Simulation summary

compound	space group	case	method	remark	result	expt.
wurtzite zinc sulphide	P63mc, No. 186	-2% biaxial strain in the (0001) plane	GGA-PBE	without LO-TO splitting	highest Γ-point phonon frequency 328 cm⁻¹	unstrained ZnS (F-43m): highest zone-centre phonon 276.9 cm⁻¹ (inelastic neutron scattering at room temperature)
Cd6S4SeTe	P3m1, No. 156	-	r²SCAN	doubtful: the gap is so narrow that the bands may be inverted	m_h* (harmonic average over directions) 0.292 m_e	-
Ga5AlP3As3	Cm, No. 8	-	GGA-PBEsol	-	distance from gallium to the closest atom in its first coordination shell 2.357 Å; first-shell Ga bond distance (max.) 2.449 Å	-
Hf3Ta2WN6	P-6, No. 174	+3.6% uniaxial strain along [1-100]	optB88-vdW	-	DOS near E_F (about ±0.4 eV) 0.237 states/eV per atom	-
γ-silicon nitride	-	at 20 GPa	GGA-PBE	-	ρ 4.192 g/cc; nearest-neighbor distance averaged over all atoms 1.778 Å; shortest Si nearest-neighbor distance 1.747 Å	Si3N4 (γ, Fd-3m) at ambient pressure: density 3.93 g/cm³ (structural data)
LaYRu4Sb4	C2/m, No. 12	-	MS2	-	calculated band-gap energy 0.00 eV	-
molybdenum disulphide (MoS2)	-	two-dimensional structure, +1.5% uniaxial strain along a shortest lattice vector	PET-OMat-S (machine-learned potential)	-	lowest optical-branch frequency at the BZ center (negative for an imaginary mode) 271.2 cm⁻¹	-
aluminum oxide (Al2O3)	R3m, No. 160	-	GGA-PBEsol	-	lowest optical-branch frequency at the BZ center (negative for an imaginary mode) 227.8 cm⁻¹	-